Formula  Space group  System  Theory  Remark  Result  experiment
Ni₃Te₂(010)  P2₁/m, no. 11  5.6 Å thick film  DFT-r2SCAN  -  work function 4.7 eV  -
hexagonal-diamond germanium(101̄0)  -  H-passivated thin film, t = 10.4 Å  DFT (LDA)  -  surface energy relative to the bulk and H2 molecules 0.173 J/m²  -
α-zirconium nitride iodide  -  two-dimensional structure, layer count 1  PBE+D3(BJ)  -  hole mass (harmonic mean over directions) 0.312 m_e  -
SnZrHfSe₆  P3m1, no. 156  Br substituting for Se (site 1 of 6), site fraction 1/24  DFT-r2SCAN  doubtful: it includes the strain energy of another functional's geometry  substitution energy -0.3 eV  -
InAg(100)  C2/m, no. 12  11.9 Å thick film  DFT-r2SCAN  -  mean distance to the nearest neighbour 2.932 Å; distance between the film's outermost nuclei 10.39 Å; shortest distance between two atoms 2.838 Å  -
NbTa₃As₄P₄  Cm, no. 8  -  DFT-PBEsol  -  density 8.800 g/cm³; mean distance to the nearest neighbour 2.514 Å; lattice constant a 9.108 Å; lattice constant b 3.313 Å; lattice constant c 13.35 Å; β of the conventional cell 96.92 °  -
Al₂RhLi  Fm3̄m, no. 225  Ge substituting for Al, site fraction 1/16  PET-OMat-S (machine-learned potential)  -  substitution energy 0.5 eV  -
L12 FeNi₃(111)  -  8.2 Å thick film  DFT-PBE  doubtful  spin polarisation near the Fermi level -64.98 %  -
antifluorite disodium selenide  -  Sr substituting for Na, site fraction 1/32  WC  doubtful: a missing or small moment may come from starting with too little spin, or none  net spin moment of the cell 0.000 μB; largest spin moment on one atom 0.000 μB  -
magnesium metavanadate  C2/m, no. 12  -  PET-OMat-S (machine-learned potential)  -  volume 14 Å³ per atom  volume = 11.28 Å³/atom (diffraction)
Ru3IrNi2Al6  P4mm  Zn substituting for Ni (site 2 of 2), 1 in 4  DFT-PBE  doubtful: the average over energy may be far from the value at the Fermi level itself, and can even change the other way  density of states within about 0.4 eV of the Fermi level 0.353 states/eV per atom  -
ordered InAs₀.₅Sb₀.₅  R3̄m, no. 166  -  DFT-PBE  -  lattice constant a 4.125 Å; lattice constant c 21.49 Å; density 6.706 g/cm³; mean distance to the nearest neighbour 2.928 Å; shortest distance between two atoms 2.872 Å  -
SnGe₂SeTe₂(010)  Cm, no. 8  8.5 Å thick film  DFT-PBE  -  mean distance to the nearest neighbour 2.742 Å; distance between the film's outermost nuclei 6.670 Å; shortest distance between two atoms 2.631 Å  -
Ga₂In₃P₃As₂  Imm2, no. 44  -  DFT (LDA)  -  lattice constant a 4.046 Å; lattice constant b 4.047 Å; lattice constant c 28.79 Å  -
MoP  P63/mmc  (10-10) surface, 11.0 Å film  DFT-PBEsol  doubtful: it includes the strain energy of another functional's geometry  surface energy 1.8 J/m²  -
Zn₃MgS₃Se(010)  Cm, no. 8  9.7 Å thick film  HSE06+D3(BJ)  -  computed smallest direct gap 3.731 eV  -
Zn₂Cd₂MgTe₅  R3m, no. 160  -  DFT-r2SCAN  -  hole mass (harmonic mean over directions) 0.306 m_e  -
Sc2ZrAs2Se2  Pmmm  S substituting for Se (next to 2 Sc and 2 Zr), 1 in 8  DFT-PBE  -  density of states within about 0.4 eV of the Fermi level 0.387 states/eV per atom  -
SnCu₂Ag  P6̄m2, no. 187  -  DFT (LDA)  -  density of states within about 0.4 eV of the Fermi level 0.416 states/eV per atom  -
V2TaMoC4  C2/m  neutral Mo-on-V antisite, 32-atom cell, from the pure elements  DFT-PBEsol  -  formation energy 1.1 eV  -
ordered Al₀.₇₅Ga₀.₂₅Sb  P4̄3m, no. 215  -  SevenNet-l3i5 (machine-learned potential)  -  volume 30 Å³ per atom  -
In2Ga3As5  C2  -  PET-OMat-S (machine-learned potential)  -  bulk modulus 54 GPa  -
TaP  I41md  (110) surface, 4.7 Å film  DFT-PBE  doubtful: it includes the strain energy of another functional's geometry  surface energy 2.0 J/m²  -
Sc2Ni2Sn  P4/mbm  (100) surface, 3.5 Å film  DFT-PBEsol  -  density of states within about 0.2 eV of the Fermi level 0.794 states/eV per atom  -
TaSiC₂  P3m1, no. 156  biaxially strained by +1.5% in the ordered crystal's own (0001) plane  PW91  -  density of states within about 0.4 eV of the Fermi level 0.246 states/eV per atom  -
TaNb3N4  P-6m2  Hf substituting for Ta, 1 in 4  PET-OMat-S (machine-learned potential)  -  substitution energy -0.6 eV  -
ordered Sn₀.₁Ge₀.₇Si₀.₂  Cm, no. 8  neutral Ge on the Sn site, 40-site supercell  DFT-PBEsol  -  density of states within about 0.4 eV of the Fermi level 0.062 states/eV per atom  -
MoW₆(110)  C2/m, no. 12  4.3 Å thick film  PET-OMat-S (machine-learned potential)  -  surface energy 3.2 J/m²  -
2H-carborundum  -  neutral interstitial Li atom, 36-site supercell  DFT-PBEsol  -  computed widest gap near the Fermi level 2.051 eV; computed gap between filled and empty levels 0.000 eV  undoped SiC (2H, P63mc): band gap = 3.2 eV
ordered Si₀.₅Ge₂.₅N₄  Pm, no. 6  neutral N vacancy defect (site 4 of 8), 28-site supercell  DFT (LDA)  -  mean outward shift of the defect site's first shell of neighbours -0.126 Å; largest shift of a host atom 0.180 Å  -
rock salt yttrium monobismuthide(110)  -  6.6 Å thick film  WC  -  computed band gap 0.0 eV  bulk YBi (Fm-3m): band gap = 0 eV (metallic, no gap)
MoW2N3  R32  Ta substituting for W, 12.5% Ta  DFT-r2SCAN  -  lattice constant a 4.966 Å; lattice constant c 8.598 Å; mean distance from the doped site to its 6 nearest neighbours 2.183 Å; change in volume per atom 0.521 %  -